Calculated properties

ordered W₀.₄Mo₀.₆S₂ (space group Cm), freestanding sheet, 2-layer stack | HISS+SOC | theoretical E_g (direct): 2.053 eV; vs expt.: W0.4Mo0.6S2 (alloy, P63/mmc): optical gap 1.83 eV (film, 5.2 nm, A exciton peak in optical transmission)
Ge₃Sc₁₀Te₃ (space group P6̄2m), neutral Sc-on-Te antisite defect, 32-atom supercell | r²SCAN (remark: doubtful: the result may have an error that comes from the set-up or the analysis) | average outward relaxation of the first-neighbor shell around the defect: -0.039 Å
Cu₄Ni₃ (space group I4/mmm), neutral interstitial H, Cu-rich case, periodic cell with 35 atoms | r2SCAN+rVV10 (remark: doubtful: it includes the strain energy of another functional's geometry) | formation enthalpy: 0.05 eV
ordered Sn₀.₈Ge₀.₂Te (110) surface (space group I4), thickness t = 13.9 Å | HSE06 | avg. NN distance r_NN: 2.912 Å | film thickness (nucleus to nucleus): 12.36 Å | minimum nearest-neighbour distance: 2.790 Å
HfS₆Sn₂ (space group P3̄1m) | LDA | theoretical electronic band gap: 0.62 eV
H₂Li₂OS (space group Pmn2₁) | HSE06 | ⟨d_NN⟩ for S: 1.339 Å
HfZrCS (space group R3m), neutral Zr vacancy, 28-atom cell, from the pure elements | GGA-PBEsol | formation enthalpy: 5.17 eV
Al₉NbTi₂ (001) surface (space group Immm), thickness t = 17.2 Å | r2SCAN+rVV10+SOC | theoretical electronic band gap: 0.00 eV